First-principles data

At the DFT-r2SCAN level, cubic LiOsCa2O6 in Fm-3m shows a volume per atom of 11.1 A^3/atom.
According to DFT-PBE, Bi2O2Se in I4/mmm has a volume per atom of 19.5 A^3/atom. In the lab, it shows a volume of 18.49 Å³/atom (diffraction).
At the DFT-PBE level, tetragonal Hg2Ca2AsSb in P4mm shows a DOS within ~0.2 eV of E_F of 0.176 states/eV per atom.
According to DFT-r2SCAN, rhombohedral Ba3PtVO6 in R-3c has a maximum local spin moment of 2.460 μ_B.